Simulation summary

Tl2WO4 [P-1]
functional: r2SCAN+U
εs: 17

orthorhombic gadolinium disilicate [Pnma]
functional: r2SCAN, with HSE06's ε∞
εs: 10

two-layer pseudowollastonite (monocalcium silicate)
functional: r²SCAN
εs: 9
experiment: static permittivity = 6.82 (α, ceramic, at microwave frequency)

monoclinic Sr2CaWO6
functional: HSE06
εs: 21

pseudobrookite-type Sc2TiO5
functional: HSE06
εs: 20

ZnHfTa2O8 [C2/c]
functional: r²SCAN
εs: 22

lanthanum cerate (La2Ce2O7) [Fd-3m]
functional: r2SCAN+rVV10
εs: 24

Nd2MgHfO6 [P21/c]
functional: r²SCAN
εs: 21

Gd2MgZrO6 [R3]
functional: HSE06
εs: 17

tricalcium tungstate (Ca3WO6) [R3]
functional: HSE06
εs: 16
experiment: Ca3WO6 (P21/c): static permittivity = 15.3 (polycrystal, microwave dielectric measurement)

monoclinic lanthanum orthotantalate
functional: r²SCAN
εs: 64
experiment: static permittivity = 21.2 (monoclinic P21/c, ceramic, 300 K, infrared reflectivity fit)

bixbyite lanthanum sesquioxide
functional: HSE06
εs: 17
experiment: La2O3 (Ia-3): static permittivity = 17 (film, electrical measurement)

Ca16La7Sb8AsO48 [P1]
functional: r2SCANh
εs: 25

Ba5Sr2O5(O2)2 [P-1]
functional: r²SCAN
εs: 28

monazite-type lanthanum orthoarsenate [P21/c]
functional: HSE06
εs: 13

Hf3SnO8 [P-1]
functional: r²SCAN
εs: 19
experiment: Hf3SnO8 (alloy, Pbcn): static permittivity = 13 (dielectric measurement)

Lu2MgAl4HfO12 [Pm]
functional: HSE06
εs: 16

kyanite (Al2SiO5) [P-1]
functional: r²SCAN
εs: 8
experiment: static permittivity = 7.8 (kyanite)

YMg2TaO6 [Pc]
functional: r²SCAN
εs: 26

bastnäsite-(La) (lanthanum carbonate fluoride)
functional: r²SCAN
εs: 12

Ba2ThZrO6 [P21/c]
functional: r²SCAN
εs: 31

Mg10Cd4SnTe16 [Imm2]
functional: r2SCAN+rVV10
εs: 9

SrTh(BO3)2 [Pmn21]
functional: HSE06
εs: 16